Simulation summary

When Zn3InN3 (space group Pmn21) is calculated with r2SCAN, the cell volume per atom is 12.8 Å³ per atom.

We ran r²SCAN+rVV10 on MoO3Sn (space group Pc, monoclinic) and found that its net magnetic moment μ is 0.00 μB per atom.

When Er2O36Ru12Sr3 (space group P-3m1, trigonal) is calculated with r2SCAN, the ρ is 5.68 g/cm^3 and the formation energy ΔEcp relative to the most competing phases is 24 meV per atom.

When CuSc3O5 (space group P63/mmc) is calculated with r2SCAN, the enthalpy of formation is -2.96 eV/atom.

When AsCa4Ga5 (space group Pm, monoclinic) is calculated with r2SCAN, the enthalpy of formation is -0.77 eV/atom.

We ran r2SCAN on FLi2N2Nb (space group P-3m1, trigonal) and found that its cell volume per atom is 9.9 Å³ per atom.

We ran r2SCAN on Ag2NiZr (space group P2_1/m, monoclinic) and found that its calculated energy band gap is 0.00 eV.

We ran r2SCAN on SrO2 (strontium peroxide) (space group P1, triclinic) and found that its enthalpy of formation is -1.86 eV/atom. In experiments on SrO2 (I4/mmm), the formation enthalpy is -633.4 kJ/mol, or -2.188 eV/atom (298 K).

When Al9Pd3Sm (space group R32, rhombohedral) is calculated with r2SCAN, the enthalpy of formation is -0.67 eV/atom.

When a (123) slab of BiTe6Tl9 (space group I4/m, tetragonal) is calculated with r²SCAN+rVV10, the γ_surf is 0.37 J/m2.

When AlCo7 (space group Im-3m, cubic) (double counting: fixed, bands: r2scan, kelvin: 600) is calculated with r²SCAN+DMFT at 600 K with a fixed double counting, paramagnetic, the Eg (DMFT, paramagnetic) is 0.0 eV, the maximum persistent local moment μ_loc (one Cartesian component, paramagnetic DMFT) is 0.97 μB and the largest DMFT instantaneous local moment m_inst along the spin quantisation axis is 1.64 μB.

When Pd5Te3 (space group C2) is calculated with r²SCAN+rVV10, the enthalpy of formation is -0.33 eV/atom.

When MgCoCuZn2As3 (space group P1) is calculated with r²SCAN+rVV10, the ρ is 6.30 g/cm^3, the formation energy ΔEcp relative to the most competing phases is 102 meV per atom, the cohesive energy per atom is 3.18 eV/atom and the DOS at EF is 0.16 per eV per atom.

When Ga2O5Sn2 (space group Pbcn, orthorhombic) is calculated with r²SCAN+rVV10, the cell volume per atom is 13.9 Å³ per atom.

We ran r²SCAN+rVV10 on NbTe8V7 (space group P-3m1, trigonal) and found that its enthalpy of formation is -0.57 eV/atom.

We ran r²SCAN+U on Mo2O6Sb (space group P4_2/mnm, tetragonal) and found that its largest local moment is 1.68 μB, its magnetisation μ0M is 0.00 T and its energy of the lowest non-ferromagnetic order relative to the ferromagnetic state is -39 meV per magnetic atom.

When MnFePd2 (space group P4/mmm) is calculated with r2SCAN, the shear modulus is 65 GPa and the Young modulus is 170 GPa.

When Al3CoF4O4 (space group Pmm2, orthorhombic) is calculated with r²SCAN+U+rVV10, the net magnetic moment μ is 0.00 μB per atom.

When O4WZr (space group P2_1/c, monoclinic) is calculated with r2SCAN, the net magnetic moment μ is 0.00 μB per atom.

When MnO3Ti17 (space group R3m, rhombohedral) (double counting: fixed, bands: r2scan, kelvin: 600) is calculated with r²SCAN+DMFT at 600 K with a fixed double counting, the proportion of states on the magnetic ions at the poorer edge of the DMFT band gap, defined as 0 if the gap is absent or set by a broad band is 0.00 %.

When rock-salt VC (space group Fm-3m) is calculated with r2SCAN, the cell volume per atom is 8.9 Å³ per atom. Measurements on it find a volume of 9.14 Å³/atom (diffraction).

When MgSi3 (space group P2_1/m, monoclinic) is calculated with r2SCAN, the ρ is 2.21 g/cm^3, the formation energy ΔEcp relative to the most competing phases is 73 meV per atom, the cohesive energy per atom is 3.93 eV/atom and the DOS at EF is 0.04 per eV per atom.

We ran r²SCAN+U on MgMo2O5 (space group Cmcm) and found that its net magnetic moment μ is 0.00 μB per atom.

When CrO4Pt (space group I4_1md, tetragonal) is calculated with r2SCAN, the enthalpy of formation is -1.41 eV/atom.

When Li2Se (lithium selenide) (space group I4_1md, tetragonal) is calculated with r2SCAN, the enthalpy of formation is -1.25 eV/atom. Experimentally, Li2Se (Fm-3m) has a formation enthalpy of -442.3 kJ/mol (calorimetry).

When N3TaZr (space group Ibca, orthorhombic) is calculated with r2SCAN, the formation energy ΔEcp relative to the most competing phases is -20 meV per atom.

When Cu2FNbO4 (space group P4/nmm, tetragonal) is calculated with r2SCAN, the cell volume per atom is 11.8 Å³ per atom.

We ran r2SCAN on CoGeMn4 (space group P4_2/mmc, tetragonal) and found that its shear modulus is 51 GPa and its Young modulus is 131 GPa.

When O4V3 (space group C2/c, monoclinic) is calculated with r²SCAN+U, the enthalpy of formation is -2.39 eV/atom.

When KNaO6W2 (space group P4/mmm, tetragonal) is calculated with HSE06, the calculated energy band gap is 0.00 eV.

When a (10-10) slab of MnSiO3 (manganese metasilicate) (space group R-3, rhombohedral) is calculated with r²SCAN+U, the γ_surf is 1.00 J/m2.

We ran r2SCAN on CaZrAs (space group I4/mmm) and found that its ρ is 4.91 g/cm^3, its cohesive energy per atom is 4.57 eV/atom and its DOS at EF is 0.668 per eV per atom.